DFT results

r²SCAN predicts that TlV4Se5S3 (space group Cm) has a cell volume per atom of 24.7 Å³ per atom. r²SCAN predicts that Sn$_2$Ru$_2$Lu$_3$Dy$_5$ (space group F$\bar{4}$3m) has a cell volume per atom of 25.4 Å³ per atom. r²SCAN predicts that LaAl44Si15 (space group P4/m) has a cell volume per atom of 15.8 Å³ per atom. r²SCAN gives NbCsTeO$_6$ (space group P4$_1$22) a cell volume per atom of 15.4 Å³ per atom. r2SCAN+D4 predicts that B2TeO6 (space group P-1) has a cell volume per atom of 10.7 Å³ per atom. r2SCAN+rVV10 gives CuHgZnBeAlTe5 (space group C2) a cell volume per atom of 27.5 Å³ per atom. r2SCAN+rVV10 predicts that Ba2AgAsS (space group P63/mmc) has a cell volume per atom of 29.5 Å³ per atom. In experiments on TlPO4 (Cmcm), the volume is 12.73 Å³/atom (diffraction). r2SCAN+rVV10 gives TlPO$_4$ (thallic phosphate) (space group Pnma) a cell volume per atom of 13.2 Å³ per atom. r2SCAN+rVV10 predicts that CoSbTe$_2$ (space group Immm) has a cell volume per atom of 25.0 Å³ per atom. r²SCAN gives Ti$_5$Si$_2$As$_2$ (space group Cmce) a cell volume per atom of 15.7 Å³ per atom. r²SCAN gives B23C18N23 (space group Cm) a cell volume per atom of 9.3 Å³ per atom. r²SCAN gives W$_6$Sc$_2$CsSi$_6$N$_{18}$ (space group C2/m) a cell volume per atom of 12.5 Å³ per atom.